First-principles data

According to PBEsol, tetragonal strontium hafnium oxide in I4/mcm, no. 140 ((001)-plane biaxial strain: -0.75%) has an ε⊥ (normal to the (001) plane) of 0.374 %. According to HSE06@PBE, Ge3SiO8 in C2/m (-2.4% uniaxial strain along [001], other dimensions held) has a calculated direct band gap of 4.613 eV. Experiment gives Ga (Cmcm) a volume of 18.68 Å³/atom (257 K, diffraction). According to r²SCAN, elemental gallium-II in I-43d, no. 220 has a mean atomic volume of 17.9 A^3/atom. According to r²SCAN, LaLuAl2O6 in P4/mmm, no. 123 (2.5 GPa) has a relative volume change of -1.097 %. According to r²SCAN, a 2D sheet of ordered Hf0.5Zr0.5S2 (isotropic in-plane strain of +1.5%) has a mean nearest-neighbour (NN) spacing of 2.560 Å, a vertical distance between the top and bottom atoms of 2.838 Å, a minimum distance from Zr to its nearest neighbors of 2.577 Å and a maximum first-shell Zr–neighbour separation r_max of 2.586 Å. According to PBEsol, SrTiPt2Ga2 in Imm2, no. 44 (1 GPa) has an electronic density of states near the Fermi level (within about 0.2 eV) of 0.668 states/eV per atom. According to PBEsol, Au2Ag3In3 in Pmm2, no. 25 has a formation energy from the elements of -0.08 eV/atom. According to PBEsol, MgSnN2 in R3m has a c44 of 43.90 GPa, a Poisson's ratio (Voigt–Reuss–Hill average) of 0.303, a speed of sound (longitudinal, polycrystalline) of 6.237 km/s, a shear sound speed (polycrystalline) of 3.317 km/s and a Debye temperature from elastic wave velocities of 457.1 K.